Simulation summary

According to HSE, CoTa2O6 (P42/mnm) has a calculated E_g^dir of 4.00 eV. When it is measured, the optical gap is 3.22 eV (taking the gap as direct, at an unstated temperature, by diffuse reflectance, on a powder).

According to r2SCAN+D4, Cs3Sb2Br9 (P-3m1, trigonal) has a calculated E_g^dir of 2.09 eV. When it is measured, the optical gap is 2.3 eV (powder).

At the PBEsol-1/2 level, rock-salt MnO (Fm-3m) (on the r2SCAN+U structure) shows a calculated E_g^dir of 2.38 eV.

At the HSE level, monoclinic NaSbS2 shows a calculated E_g^dir of 1.68 eV. Measurements on NaSbS2 (alloy, Fm-3m) find a smallest direct gap of 2.0 eV (film, optical absorption).

According to an optimally tuned hybrid with spin-orbit coupling, cotunnite (PbCl2) (Pnma) (on the r2SCAN+rVV10 structure) has a calculated E_g^dir of 5.12 eV. Experimentally, it has a band gap of 4.86 eV (probably a direct gap, at an unstated temperature, from optical spectra, on microcrystals embedded in NaCl).

At the r2SCAN0 level, Bi2I4O13 (P2_12_12_1, orthorhombic) (r2SCAN-optimized structure) shows a calculated E_g^dir of 5.47 eV.

At the B3LYP level, Tl2SeO4 (Pnma, orthorhombic) (remark: it relaxed far from the starting structure) shows a calculated E_g^dir of 5.19 eV.

According to DD-r2SCANH with spin-orbit coupling, rock-salt CaTe (Fm-3m) (on the r2SCAN+rVV10 structure) has a calculated E_g^dir of 3.77 eV.

According to HSE06+D3, chalcopyrite CuGaTe2 has a calculated E_g^dir of 1.58 eV. Experiment gives CuGaTe2 (I-42d) a band gap of 1.23 eV (chalcopyrite).

At the HSEsol level, ZrCl4 (P2/c, monoclinic) shows a calculated E_g^dir of 5.07 eV.

According to r2SCANh, NaCrSi2O6 (C2/c, monoclinic) has a calculated E_g^dir of 4.45 eV.

According to G0W0@r2SCAN, plus r2SCAN's shift by spin-orbit coupling, tetragonal BiOBr (P4/nmm) (on the r2SCAN+rVV10 structure) has a calculated E_g^dir of 3.51 eV. In experiments on BiOBr (P4/nmm), the smallest direct gap is 3.0 eV (293 K, optical absorption).